Simulation summary

* trigonal CdZnS₂ in P3m1, -1.2% uniaxial deformation along [1-100]: PBE+D3(BJ) V/N 22.4 Å^3/atom
* trigonal PbGa₂H₂ in P-3m1: PBE V/N 16.1 Å^3/atom
* Pb2SnS3 in P-3m1, at 2 GPa: PET-OMAD-S (machine-learned potential) V/N 24.2 Å^3/atom
* tetragonal LaFeSi in P4/nmm, +0.5% uniaxial deformation along [110]: MACE-MPA-0 (machine-learned potential) V/N 19.6 Å^3/atom
* sinoite (Si₂N₂O), (001) plane strained biaxially by -4.5%: PBEsol V/N 11.0 Å^3/atom; vs expt.: unstrained Si2N2O (Cmc21): volume 11.81 Å³/atom (diffraction)
* trigonal WSSe in P-3m1: r2SCAN+rVV10 V/N 19.3 Å^3/atom
* ThMn12-type Be₁₂Ti, (100) plane strained biaxially by +1.5%: PBE V/N 8.8 Å^3/atom
* WMoN2 in P3m1: PBEsol V/N 11.5 Å^3/atom
* rhombohedral AlBSb₂ in R3m, (0001) plane strained biaxially by +1.5%: PET-MAD-S 1.6 (machine-learned potential) V/N 24.2 Å^3/atom
* Pb5Se2Te3 in C2/m, +1% biaxial strain in the (001) plane: LDA V/N 30.5 Å^3/atom
* GdAg3Al7 in R-3c: PBE+U V/N 18.6 Å^3/atom
* monoclinic CdSiSe₃ in Cm, under 1.5 GPa pressure: rVV10 V/N 24.6 Å^3/atom
* GaAlAsSb in P3m1: PBEsol V/N 25.6 Å^3/atom
* orthorhombic CoAgCu in Imm2, under 3 GPa pressure: PBEsol V/N 12.7 Å^3/atom
* tetragonal HfWTe₈ in P422: MACE-MPA-0 (machine-learned potential) V/N 30.1 Å^3/atom
* trigonal Mo₃Si₅C₈ in P3m1, (0001) plane strained biaxially by +0.75%: LDA V/N 11.1 Å^3/atom
* wurtzite GaAs in P63mc: CHGNet 0.3.0 (machine-learned potential) V/N 24.1 Å^3/atom; vs expt.: GaAs (F-43m): volume 22.59 Å³/atom (diffraction)
* rhombohedral LaLuCO in R3m, +1.5% uniaxial deformation along [0001]: r²SCAN V/N 16.7 Å^3/atom
* trigonal GaScN₂ in P3m1: PBE V/N 13.2 Å^3/atom
* orthorhombic MnFePtPd in Cmmm, (001) plane strained biaxially by +2%: SevenNet-0 (machine-learned potential) (remark: doubtful: it relaxed to a cell whose proportions differ from the given one's by over 8%) V/N 13.2 Å^3/atom
* SrPt5 in P6/mmm: PBEsol V/N 18.3 Å^3/atom; vs expt.: volume 18.35 Å³/atom (diffraction)
* monoclinic BiPTa₂O₄Te₄ in Cm: PBEsol V/N 22.6 Å^3/atom
* Fe4O3F5 in Amm2, -1.5% uniaxial strain along [010]: SevenNet-l3i5 (machine-learned potential) V/N 11.7 Å^3/atom
* orthorhombic Sr₂Zr₂Se₃Te₃ in Amm2: LDA V/N 29.4 Å^3/atom